Simulation summary

Ag2CuBi [P3m1] was studied in RPBE, where its volume equals 21.5 Å³ per atom.

MgIrAs2 [R3m] (at 6 GPa) was studied in DFT-PBE, where its volume equals 22.3 Å³ per atom.

Within PBE0, HfZr2TiO8 [Cmm2] (+2.4% biaxial strain in the (001) plane) is found to have a calculated smallest direct gap of 4.928 eV.

Measurements on unstrained Sr3Mo2O7 (I4/mmm) find a = 3.967, c = 20.588 Å (powder, X-ray diffraction). bilayer Ruddlesden-Popper Sr<sub>3</sub>Mo<sub>2</sub>O<sub>7</sub> (under biaxial strain of +1% in the (001) plane) was studied in DFT-PBE, where its lattice constant a equals 4.036 Å, its lattice constant c equals 20.48 Å, its density equals 5.642 g/cm³, its mean distance to the nearest neighbour equals 2.147 Å, its shortest distance from Sr to its first shell of neighbours equals 2.440 Å and its longest distance from Sr to its first shell of neighbours equals 2.863 Å.

Within DFT-PBEsol, Au<sub>2</sub>Ag<sub>3</sub>In<sub>5</sub>Sn<sub>2</sub> [Cm] is found to have a shortest distance from Sn to its first shell of neighbours of 2.878 Å and a longest distance from Sn to its first shell of neighbours of 3.512 Å.

Within DFT-r2SCAN, CsICl2 [R-3m] is found to have a lowest optical phonon at the zone centre (negative if imaginary) of 46.66 cm⁻¹.

Sc<sub>3</sub>InN<sub>4</sub> [C2/m] was studied in DFT-PBEsol, where its calculated band gap equals 0.94 eV.

Experiment gives unstrained K2GeF6 (P-3m1) a volume of 14.13 Å³/atom (diffraction). Within DFT-r2SCAN, trigonal potassium germanium fluoride (+0.5% uniaxial strain parallel to [0001]) is found to have a volume of 14.0 Å³ per atom.

Within rev-vdW-DF2, rhenium ditelluride (ReTe<sub>2</sub>) [R3m] is found to have a density of states within about 0.2 eV of the Fermi level of 0.815 states/eV per atom and a mean Fermi velocity of 2.535 10⁵ m/s.

Sn<sub>2</sub>C<sub>3</sub> [R-3m] was studied in rVV10, where its density equals 6.072 g/cm³, its mean distance to the nearest neighbour equals 1.911 Å, its lattice constant a equals 3.147 Å, its lattice constant c equals 52.33 Å and its mean distance from the Sn site to its first shell of neighbours equals 2.420 Å.

A sheet of MnNi2Cl6 was studied in SCAN, where its electron affinity equals 4.74 eV.

Ge5C7 [P3m1] (at 1 GPa) was studied in GFN1-xTB (tight binding), where its volume equals 11.5 Å³ per atom.

As measured, MoN (phase not stated) has a formation enthalpy of -17 kcal/mol. Within DFT-PBE, molybdenum mononitride (MoN) [P6<sub>3</sub>/mmc] is found to have a formation energy of -0.40 eV per atom.

Within PBE0, Sc<sub>2</sub>InGaO<sub>6</sub> [P-3m1] (under biaxial strain of +1.6% in the (0001) plane) is found to have a calculated smallest direct gap of 4.247 eV.

Within DFT-PBEsol, Fe<sub>2</sub>Pb [P6<sub>3</sub>/mmc] is found to have a volume of 15.1 Å³ per atom.

Measurements on SiC (phase not stated) find an electron mass of 0.6 m_e (mean value). 10H-carborundum [P3m1] was studied in GLLB-SC, where its mean electron effective mass equals 0.48 electron masses.

manganous chloride (MnCl<sub>2</sub>) [C2/m] (under biaxial strain of -1.2% in the (001) plane) was studied in rVV10, where its longest distance from Cl to its first shell of neighbours equals 2.545 Å and its strain normal to the (001) plane equals 0.941 %.

In experiments on unstrained GaN (P63mc), the band gap is 3.3 eV (298 K). wurtzite gallium mononitride [P6<sub>3</sub>mc] (under biaxial strain of +1.5% in the (0001) plane) was studied in HSE06@PBE, where its calculated band gap equals 2.72 eV.

MgCd<sub>2</sub>ZnSe<sub>4</sub> [I-4] was studied in PET-OMat-S (machine-learned potential), where its formation energy equals -0.80 eV per atom.

Within r²SCAN+D3(BJ), SnSbCl [P3m1] (at 2 GPa) (remark: doubtful) is found to have a density of states within about 0.2 eV of the Fermi level of 0.147 states/eV per atom.

Within DFT-PBE, Li3As [P63/mmc] (on the lattice of Li3Sb) is found to have a shear modulus (Hill average) of 13.00 GPa, a Young's modulus (Hill average) of 30.07 GPa, an elastic constant C11 of 32.44 GPa, an elastic constant C12 of 12.45 GPa and an elastic constant C13 of -1.55 GPa.

CdZnTe<sub>2</sub> [P3m1] (under biaxial strain of +0.75% in the (0001) plane) was studied in PBE+D3(BJ), where its hole mass (harmonic mean over directions) equals 0.197 m_e, its energy relative to the unstrained cell equals 0.895 meV/atom and its mean in-plane stress, positive in tension equals 0.608 GPa.

ZrTa3N4 [R-3m] (at 2 GPa) was studied in SCAN, where its density of states within about 0.2 eV of the Fermi level equals 0.397 states/eV per atom.

Within SevenNet-l3i5 (machine-learned potential), Ti<sub>3</sub>Co<sub>3</sub>GeSi<sub>2</sub> [P-62m] is found to have a shear modulus (Hill average) of 67.08 GPa, a Young's modulus (Hill average) of 176.0 GPa, an elastic constant C11 of 226.2 GPa, an elastic constant C12 of 107.8 GPa, an elastic constant C13 of 122.3 GPa and an elastic constant C33 of 247.7 GPa.

NbMoGe<sub>2</sub>Si<sub>2</sub> [Pm] (under biaxial strain of -1.5% in the (001) plane) was studied in DFT-PBEsol, where its density of states within about 0.4 eV of the Fermi level equals 0.316 states/eV per atom.

PbGe3O8 [Cmmm] (on the lattice of PbSn3O8) was studied in DFT-PBEsol, where its mean distance to the nearest neighbour equals 2.022 Å and its mean distance from the Ge site to its 6 nearest neighbours equals 2.043 Å.

Within HSE03, Al<sub>2</sub>B<sub>3</sub>N<sub>3</sub>P<sub>2</sub> [Cm] (at 5 GPa) is found to have a calculated band gap of 1.33 eV.

Within DFT-PBEsol, Sr<sub>2</sub>TiSnO<sub>6</sub> [Fm-3m] (+2% (001) biaxial strain, out-of-plane dimension fixed) (remark: doubtful) is found to have a mean electron effective mass of 2.97 electron masses.

Within LAK, CuSbF<sub>2</sub>Br<sub>2</sub> [P4mm] is found to have a density of states within about 0.2 eV of the Fermi level of 0.109 states/eV per atom.

rutile VO2 [P42/mnm] was studied in CHGNet 0.3.0 (machine-learned potential) (remark: doubtful: it relaxed to a cell whose proportions differ from the given one's by over 8%), where its elastic constant C44 equals 56.00 GPa and its Poisson's ratio (Hill average) equals 0.371.

A sheet of Hf2PtS5Se was studied in DFT-PBEsol, where its mean electron effective mass equals 1.35 electron masses.

Within PET-OMat-S (machine-learned potential), AgCuNiSn [Pmm2] is found to have a volume of 15.5 Å³ per atom.